DFT results

NbVAs2Te2 [C2/c] by PBEsol+DMFT => largest persistent d-electron local moment in the paramagnet 1.257 Bohr magnetons, highest instantaneous on-site magnetic moment of the d electrons 2.204 Bohr magnetons, quasiparticle mass enhancement 2.095
Mn2ZnC [P63/mmc], (10-10) surface, 9.7 Å film by r2SCAN meta-GGA => mean nearest-neighbour (NN) spacing 2.124 Å, geometric slab thickness excluding atomic radii 8.972 Å, minimum atomic pair distance r_min 1.951 Å
hcp copper [P63/mmc], substitutional In impurity, under +1.5% of biaxial strain in the (0001) plane, 1 in 36 by DFT-LDA (remark: doubtful) => average DOS within approximately ±0.4 eV of the Fermi level 0.317 states/eV per atom
tetragonal Cu4LaP3 [P4/mmm] by r2SCAN meta-GGA => lattice parameter a 3.874 Å, unit-cell edge length c 8.419 Å
kesterite-type CZGeS, Sc replacing Zn, 1 in 5 by HSE06 hybrid DFT => calculated largest energy gap near the Fermi level 1.609 eV, net spin magnetic moment per cell 0.994 Bohr magnetons, largest local spin magnetic moment μ_spin 0.433 Bohr magnetons; vs observed: undoped Cu2ZnGeS4 (I-4): band gap = 2.07 eV (300 K, optical transmission)
orthorhombic dicalcium manganate (Ca2MnO4) [Pbam], (010) facet, 13.9 Å film by HSE06 hybrid DFT => mean nearest-neighbour (NN) spacing 2.004 Å, geometric slab thickness excluding atomic radii 12.69 Å, minimum atomic pair distance r_min 1.852 Å
hexagonal Fe6MgP4 [P-6m2], As replacing P (6-fold site), 1 in 12 by vdW-DF-C09 => average DOS within approximately ±0.4 eV of the Fermi level 1.065 states/eV per atom
monoclinic MoNbTaP3(010) surface [Cm], 8.2 Å film by r2SCAN+SOC => average DOS within approximately ±0.2 eV of the Fermi level 0.687 states/eV per atom
orthorhombic CuAu3 [Pmmm] by PET-MAD-S 1.6 (machine-learned potential) => formation energy per atom 0.0 eV/atom; vs observed: CuAu3 (phase not stated): formation enthalpy = -16.1 kJ/mol (298 K)
tetragonal titanium disulphide (TiS2) [I41/amd] by DFT (PBEsol) => lattice parameter a 6.814 Å, unit-cell edge length c 9.569 Å
trigonal BiInCsH(11-20) surface [P3m1], 7.1 Å film by r2SCAN meta-GGA => surface energy 0.3 J/m^2
LaTeSe2O [P4/nmm], (100) surface, 6.2 Å film by DFT (PBEsol) => electron work function 4.5 eV
Ga3AlP2Sb2 [Cmm2], neutral Ga vacancy (site 1 of 2), 32-atom cell, from the pure elements by DFT (PBEsol) => defect formation energy 2.3 eV
monoclinic ordered YSc1.5Al0.5N3 [C2], neutral vacant Y site (site 1 of 2), 48-atom cell by DFT (PBEsol) (remark: doubtful) => net spin magnetic moment per cell 0.196 Bohr magnetons, largest local spin magnetic moment μ_spin 0.037 Bohr magnetons
hexagonal HfBeSi(11-20) surface [P63/mmc], 7.4 Å film by DFT (PBEsol) => electron work function 4.7 eV
MgScCuZn [F-43m], neutral Zn-on-Sc antisite, 32-atom cell by r2SCAN meta-GGA => mean outward relaxation of the nearest neighbours around the defect -0.116 Å, maximum host-atom displacement 0.137 Å